{"formula": "wurtzite MgTe", "sg": "P63mc", "xc": "PBE+D3(BJ)", "m_h* (harmonic average over directions) [m_e]": 0.464}
{"formula": "C₆GeSi₅", "sg": "P31m, no. 157", "xc": "PBE", "E_form [eV per atom]": -0.2}
{"formula": "AlInN₃Sc", "sg": "P2₁, no. 4", "xc": "RPBE", "computed direct gap E_g,dir [eV]": 2.760}
{"formula": "La₂S₆W", "sg": "R-3, no. 148", "xc": "rSCAN", "remark": "doubtful: it includes the strain energy of another functional's geometry", "E_form [eV per atom]": -1.5}
{"formula": "AgCrSe2", "sg": "R3m", "case": "-0.5% biaxial strain in the (0001) plane", "experimental value": "unstrained AgCrSe2 (R3m): a = 3.68, c = 21.217 Å (powder X-ray diffraction)", "xc": "PBE", "lattice parameter a [Å]": 3.736, "c-axis lattice parameter [Å]": 21.16, "crystal density [g cm⁻³]": 6.188, "mean nearest-neighbour distance [Å]": 2.544, "d_min(Cr–first shell) [Å]": 2.525, "longest Cr bond length in the first coordination shell [Å]": 2.577}
{"formula": "Al₂C₂Ca₃Hf₃", "sg": "P-4m2, no. 115", "xc": "r2SCAN", "average DOS within approximately ±0.2 eV of the Fermi level [states/eV per atom]": 0.293}
{"formula": "MgCdAl4O8", "sg": "F-43m", "xc": "PBEsol", "cell volume per atom [Å3/atom]": 10}
{"formula": "ordered ZnS₀.₅Se₀.₅", "sg": "Cm, no. 8", "xc": "PBEsol", "cell volume per atom [Å3/atom]": 21}
{"formula": "GeSi5N8", "sg": "Pm", "case": "-1.5% biaxial strain in the (001) plane", "xc": "HSE06@PBE", "computed bandgap energy [eV]": 5.6}
{"formula": "TiNbC2", "sg": "P4/mmm", "xc": "PET-OMAD-S (machine-learned potential)", "cell volume per atom [Å3/atom]": 10}
{"formula": "Al₂GaIn₃Se₆", "case": "2D sheet, uniaxial strain ε_xx = +2.25%, x ∥ shortest lattice vector", "xc": "HSE06@PBE", "computed direct gap E_g,dir [eV]": 2.312}
{"formula": "SnO2", "sg": "P6222", "experimental value": "SnO2 (P42/mnm): volume 11.92 Å³/atom (diffraction)", "xc": "PBE+D3(BJ)", "cell volume per atom [Å3/atom]": 23}
{"formula": "B₃CCrGd", "sg": "Pbam, no. 55", "xc": "PBE+U", "largest atomic spin magnetic moment [μB]": 6.860}
{"formula": "Mn₂NdSi₂", "sg": "I4/mmm, no. 139", "case": "-2% uniaxial strain parallel to [001]", "xc": "PET-OMat-S (machine-learned potential)", "elastic strain energy [meV/atom]": 2.567, "tension-positive uniaxial stress [GPa]": -2.571}
{"formula": "ordered Si₀.₅Ge₀.₂₅Sn₀.₂₅", "sg": "P3m1, no. 156", "xc": "revPBE", "E_form [eV per atom]": 0.2}
{"formula": "WC-type NTa", "xc": "PET-MAD-S 1.6 (machine-learned potential)", "remark": "without LO-TO splitting", "highest Γ-point phonon frequency [cm-1]": 504}